Computed values

In experiments on Tl3AsS3 (R3m), a = 9.571, c = 6.989 Å (single crystal, single-crystal diffraction) and the density is 7.04 g/cm³ (ellisite, X-ray density, X-ray diffraction). According to DFT-r2SCAN, ellisite (Tl3AsS3) (R3m) has a lattice constant a of 9.705 Å, a lattice constant c of 7.114 Å, a density of 6.733 g/cm³, a mean distance to the nearest neighbour of 2.596 Å, a shortest distance from S to its first shell of neighbours of 2.259 Å and a longest distance from S to its first shell of neighbours of 2.259 Å.

At the MACE-MPA-0 (machine-learned potential) level, Ga2AlN3 (Cc) shows an energy relative to the Imm2 order of -0.204 meV/atom.

At the HSE06@PBE level, H2Mg2SiO5 (Imm2) shows a calculated smallest direct gap of 6.486 eV.

At the MACE-MPA-0 (machine-learned potential) level, Mg2GeSiO6 (R3) (+1.5% shear strain between [11-20] and [0001]) shows an energy relative to the unstrained cell of 0.574 meV/atom and a shear stress of 1.284 GPa.

According to DFT-r2SCAN, InGaAlN3 (P3m1) (+0.75% biaxial strain in the (0001) plane) has a calculated smallest direct gap of 0.911 eV.

At the DFT (LDA) level, Co2GaAl (P4/mmm) (+2% uniaxial strain along [110]) shows a density of states within about 0.2 eV of the Fermi level of 0.535 states/eV per atom and a mean Fermi velocity of 2.546 10⁵ m/s.

At the DFT-r2SCAN level, GeSi3O8 (P2/m) (on the lattice of SnSi3O8) shows a transverse speed of sound in a polycrystal of 6.098 km/s and an elastic Debye temperature of 968.8 K.

According to SevenNet-l3i5 (machine-learned potential), CaB12Si (P4/mmm) has a volume of 10 Å³ per atom.

At the DFT-PBEsol level, W2CuPt (Pmm2) shows a density of states within about 0.2 eV of the Fermi level of 0.524 states/eV per atom and a mean Fermi velocity of 3.969 10⁵ m/s.

When Sn (β-Sn, I41/amd) is measured, the highest zone-centre phonon is 132.5 cm⁻¹ (Γ5 mode, neutron scattering). At the DFT-PBE level, Sn (tin) (P6_3/mmc) (remark: without LO-TO splitting) shows a highest zone-center phonon frequency of 179 cm⁻¹.

Experimentally, Mo0.25W0.75S2 (alloy, P63/mmc) has a band gap of 2.27 eV (1 layer, 300 K, scanning tunnelling spectroscopy). According to GW (G₀W₀@PBEsol), W3MoS8 (P-6m2) (at 6 GPa) has a calculated band gap of 0.9 eV.

At the PBEsol+D3 level, ordered Mg0.5Zn0.5O (R-3m) shows a volume of 9 Å³ per atom.

According to rSCAN, InGaAl4N6 (Cm) has a mean electron effective mass of 0.27 electron masses.

When Cs2PbCl6 (Fm-3m) at ambient pressure is measured, the volume is 31.38 Å³/atom (diffraction). At the PW91 level, vacancy-ordered double perovskite Cs2PbCl6 (Fm-3m) (at 6 GPa) shows a volume of 26 Å³ per atom.

At the Tersoff (force field) level, ordered Si0.5Ge0.5 (R-3m) ((11-20) plane strained biaxially by -1.5%) shows a lowest optical phonon at the zone centre (negative if imaginary) of 122.3 cm⁻¹.

Experiment gives unstrained Ti3Si0.5Al0.5C2 (alloy, P63/mmc) a density of 4.35 g/cm³ (polycrystal, 298 K). At the DFT-PBE level, Ti6AlSiC4 (P-6m2) (-1% uniaxial strain along [1-100]) shows a lattice constant a of 3.055 Å, a lattice constant c of 18.22 Å, a density of 4.377 g/cm³, a mean distance to the nearest neighbour of 2.211 Å, a shortest distance from Si to its first shell of neighbours of 2.706 Å and a longest distance from Si to its first shell of neighbours of 2.709 Å.

At the DFT-PBEsol level, HfGeSi2O8 (I-4m2) ((001) plane strained biaxially by -1%) shows a hole mass (harmonic mean over directions) of 1.905 m_e and a mean in-plane stress, positive in tension of -3.710 GPa.

Experimentally, unstrained MnSi (B20, P213) has an ordered moment of 0.4 μB (for Mn, approximate, helical ordered state). According to revTPSS, FeSi-type manganese monosilicide ((001) plane strained biaxially by -0.5%) has a density of states within about 0.2 eV of the Fermi level of 0.515 states/eV per atom, a spin polarisation near the Fermi level of -72.60 % and a largest spin moment on one atom of 1.057 μB.

At the DFT-r2SCAN level, Fe2Ru3Ni3 (Pmmm) (-1.2% uniaxial deformation along [010]) shows a density of states within about 0.2 eV of the Fermi level of 0.779 states/eV per atom, a spin polarisation near the Fermi level of -2.91 % and a largest spin moment on one atom of 2.886 μB.

At the DFT-PBE level, ordered SrHf0.5Zr0.5O3 (P4/mbm) (remark: doubtful) shows a hole mass (harmonic mean over directions) of 2.507 m_e.

When unstrained BaO2 (C11, I4/mmm) is measured, a = 3.806, c = 6.841 Å. When unstrained BaO2 (tetragonal, I4/mmm) is measured, the density is 5.43 g/cm³. According to DFT-PBEsol, tetragonal barium peroxide (I4/mmm) (+2% uniaxial deformation along [100]) has a lattice constant c of 6.732 Å, a density of 5.805 g/cm³, a mean distance to the nearest neighbour of 1.861 Å, a shortest distance from O to its first shell of neighbours of 1.478 Å, a longest distance from O to its first shell of neighbours of 1.478 Å and a mean transverse strain of -0.611 %.

At the optB88-vdW level, SbSeS (C2/m) shows a mean electron effective mass of 0.27 electron masses.

At the DFT (LDA) level, MoOs2Al (Fm-3m) shows a lowest optical phonon at the zone centre (negative if imaginary) of 181.1 cm⁻¹.

At the DFT-PBE level, RuNiAl2 (P4/mmm) (-0.8% biaxial strain in the (001) plane) shows a volume of 13 Å³ per atom.